DFT results

1. alpha-CsCl: B3LYP bulk modulus B_0 14 GPa; vs lab value: bulk modulus = 18 GPa (static compression)
2. KIO4 [I41/a]: PBE cell parameter a 5.871 angstrom, cell length c 13.010 angstrom; vs lab value: a = 5.76, c = 12.66 Å (H0_4 type)
3. orthorhombic IrSi: revPBE+D3 formation enthalpy -0.8 eV atom⁻¹; vs lab value: formation enthalpy = -129 kJ/mol
4. monoclinic Pb7O4(BO3)Br3 [C2/c, no. 15]: r2SCAN+D3 cell parameter a 16.223 angstrom, b lattice parameter 8.921 angstrom, cell length c 21.295 angstrom, angle β between lattice vectors a and c 97.88 °
5. CuAl2O4 spinel: optB86b-vdW net magnetic moment μ 0.1 μB/atom
6. B1 RbBr: revTPSS second-order elastic constant C33 27.0 GPa, second-order elastic constant C44 4.1 GPa, second-order elastic constant C66 4.1 GPa; vs lab value: C44 = 3.8 GPa (NaCl type, single crystal, 298 K)
7. NaCl-type SrSe: PBE0 ε(0) 11; vs lab value: static permittivity = 8.5
8. erbium aluminum garnet (Er3Al5O12): revPBE+D3 (remark: 4f levels left out) calculated minimum direct band gap 4.88 eV
9. B2 HfCo: r2SCAN+rVV10 formation enthalpy -0.4 eV atom⁻¹; vs lab value: formation enthalpy = -0.4436 eV/atom (298 K, direct synthesis calorimetry)
10. Fe2MnGa [Fm-3m]: HSE06 calculated bandgap energy 0.0 eV
11. orthorhombic Ba2In2Se5 [Pbca, no. 61]: HSEsol cell parameter a 12.203 angstrom, b lattice parameter 13.575 angstrom, cell length c 13.127 angstrom; vs lab value: a = 12.225, b = 13.657, c = 13.182 Å (diffraction, on the paper's own axes)
12. Ta2AlC MAX phase [P63/mmc]: optB86b-vdW average volume per atom 14 Å³/atom
13. triclinic CsCuS6 [P-1, no. 2]: BLYP (remark: it relaxed far from the starting structure) formation enthalpy -0.3 eV atom⁻¹
14. monoclinic Na2In2SiS6 [Cc, no. 9]: LDA average volume per atom 23 Å³/atom; vs lab value: volume = 24.43 Å³/atom (293 K, diffraction)
15. triclinic CuWO4 [P-1, no. 2]: vdW-DF2 spin contribution to the Cu magnetic moment 0.57 μB; vs lab value: ordered moment = 0.67 μB (triclinic cuproscheelite, for Cu)
16. cubic NdIr2 [Fd-3m, no. 227]: r2SCAN formation enthalpy -0.8 eV atom⁻¹; vs lab value: formation enthalpy = -202.8 kJ/mol (powder, direct synthesis calorimetry)
17. rhombohedral Sb [R-3m]: LAK (remark: it relaxed far from the starting structure) bulk modulus B_0 17 GPa; vs lab value: bulk modulus = 38.3 GPa (298 K, isothermal)
18. alpha-Ti3AlC2: vdW-DF3-opt2 isotropic modulus of rigidity 131 GPa, aggregate Young's modulus 310 GPa, effective isotropic Poisson ratio 0.184, second-order elastic constant C11 364 GPa, second-order elastic constant C12 78.3 GPa, second-order elastic constant C13 73.1 GPa; vs lab value: shear modulus = 124 GPa, Young's modulus = 297 GPa, Poisson's ratio = 0.2
19. perovskite HoCoO3, after r2SCAN+U structural relaxation: TASK (remark: 4f levels left out) calculated bandgap energy 0.9 eV
20. tetragonal TlS [I4/mcm]: BLYP cell parameter a 8.331 angstrom, cell length c 7.172 angstrom; vs lab value: a = 7.77, c = 6.79 Å
21. rhombohedral Ni3TeO6 [R3, no. 146]: PBE+U formation enthalpy -1.3 eV atom⁻¹; vs lab value: formation enthalpy = -1265 kJ/mol, or -1.311 eV/atom (powder, 298 K, transpiration vapour pressure)
22. orthorhombic BaCrO4 [Pnma, no. 62]: PBE0 (remark: from a calculation that gave no moduli) second-order elastic constant C11 83.7 GPa, second-order elastic constant C12 40.1 GPa, second-order elastic constant C13 40.6 GPa, second-order elastic constant C33 99.2 GPa, second-order elastic constant C44 -3.6 GPa, second-order elastic constant C66 13.0 GPa
23. BeBr2 [Ibam]: SCAN cell parameter a 5.692 angstrom, b lattice parameter 10.592 angstrom, cell length c 5.545 angstrom; vs lab value: a = 5.569, b = 10.405, c = 5.543 Å (diffraction, on the paper's own axes)
24. orthorhombic PrPt [Pnma, no. 62]: revTPSS average volume per atom 24 Å³/atom
25. zinc-blende InSb, structure relaxed with r2SCAN+rVV10: G0W0@r2SCAN calculated bandgap energy 0.2 eV; vs lab value: band gap = 0.17 eV (ZnS type, 298 K)
26. cubic NaClO3: r2SCAN+rVV10 bulk modulus B_0 35 GPa; vs lab value: bulk modulus = 26 GPa (single crystal, 298 K, from single-crystal elastic constants)
27. Ag8GeS6 [Pna21]: r2SCAN cell parameter a 15.187 angstrom, b lattice parameter 7.489 angstrom, cell length c 10.618 angstrom; vs lab value: a = 15.147, b = 7.47, c = 10.585 Å (298 K, powder XRD, on the paper's own axes)
28. zinc-blende CdTe [F-43m]: revPBE bulk modulus B_0 31 GPa; vs lab value: bulk modulus = 42 GPa (zincblende, powder, high-pressure XRD)
29. fluorite-type CoSi2 [Fm-3m]: HSE06 cell parameter a 5.296 angstrom; vs lab value: a = 5.364 Å (cubic)
30. Na2CdGe2S6 [Cc]: vdW-DF-cx average volume per atom 24 Å³/atom; vs lab value: volume = 23.99 Å³/atom (296 K, diffraction)
31. triclinic La4Cu6MnS10 [P-1, no. 2], using the r²SCAN-relaxed structure: r2SCANh calculated minimum direct band gap 2.42 eV
32. orthorhombic BaFeF4 [Cmc2_1, no. 36]: r2SCAN0 calculated bandgap energy 5.0 eV